Computed values

According to HISS, α-Ti (-1% [0001] uniaxial strain) has an atomic volume of 17.0 Å³/atom. In the lab, unstrained Ti (P63/mmc) shows a volume of 17.66 Å³/atom (diffraction).

At the WC level, CdTe (shear strain of +0.75% between the [110] and [001] directions) shows a calculated minimum vertical band gap of 0.504 eV. As measured, unstrained CdTe (F-43m) has a band gap of 1.44 eV (298 K).

According to DD-r²SCANH, AlInO2 in I4mm (-1% uniaxial strain along [110]) has a calculated minimum vertical band gap of 4.537 eV.

At the MS0 level, monoclinic PtNbSe<sub>4</sub> in P2/m, monoclinic (in the unit cell of ZrNbSe<sub>4</sub>) shows a DOS within ~0.2 eV of E<sub>F</sub> of 0.535 states/eV per atom.

According to vdW-DF2, tetragonal Ta<sub>4</sub>AlSi in I422, tetragonal has a DOS within ~0.2 eV of E<sub>F</sub> of 0.655 states/eV per atom.

According to SCAN+rVV10, beta-MgAgSb in P4/nmm, tetragonal (+2.25% biaxial strain in (100), no Poisson relaxation) has a DOS within ~0.2 eV of E<sub>F</sub> of 0.127 states/eV per atom, a strain energy per atom of 10.24 meV per atom and an average in-plane normal stress (+ tensile, − compressive) of 3.133 GPa.

At the PBEsol level, orthorhombic Ga<sub>6</sub>P<sub>3</sub>As<sub>2</sub>Sb in Pmm2, orthorhombic shows an orientationally averaged effective hole mass (harmonic average) of 0.129 m₀, a G<sub>H</sub> of 44.48 GPa, a polycrystalline Young's modulus (Hill) of 110.8 GPa, a VRH Poisson's ratio of 0.246 and a Vickers hardness (empirical model) of 6.716 GPa.

At the PBEsol level, LaLuNb2O8 in I-4 shows an atomic volume of 12.7 Å³/atom.

According to HSE06, NaLi3Be2Te2S2 in Cm has a calculated band gap of 3.47 eV.

According to HSE06, monoclinic Ca<sub>3</sub>Al<sub>2</sub>As<sub>4</sub> in C2/c, monoclinic (-1.2% (010) biaxial strain) has a lowest zone-center optical phonon frequency (negative if imaginary) of 80.52 cm-1.

According to PBEsol, tetragonal B<sub>3</sub>N<sub>2</sub>P in I-4m2, tetragonal has a static k value of 9.8.

At the HSE06 level, HfMoC in Fmmm (remark: without LO-TO splitting) shows a highest optical phonon frequency at Γ of 562 cm-1.

According to HSE06, orthorhombic InAl<sub>4</sub>Sb<sub>5</sub> in Imm2, orthorhombic has a calculated minimum vertical band gap of 1.745 eV.

According to r²SCAN+SOC, Cs2ZnGeCl6 in Fm-3m (remark: doubtful: the cell's symmetry or starting geometry may have kept it from a lower structure) has an average electron effective mass of 0.32 m₀.

At the r2SCAN level, stannite-type ZnAg2GeS4 shows a mass density of 4.666 g/cm^3, a mean nearest-neighbour (NN) spacing of 2.330 Å, a lattice parameter a of 5.321 Å, a cell length c of 12.12 Å and a mean bond length between the S site and its 4 nearest neighbours of 2.421 Å. As measured, it has a = 5.75, c = 10.343 Å (tetragonal). As measured, ZnAg2GeS4 (tetragonal) has a density of 4.6799 g/cm³ (calculated from X-ray cell).

According to HSE06, PbHgSeTe in P-6m2 (remark: doubtful: it includes the strain energy of another functional's geometry) has a ΔE<sub>f</sub> of -0.24 eV per atom.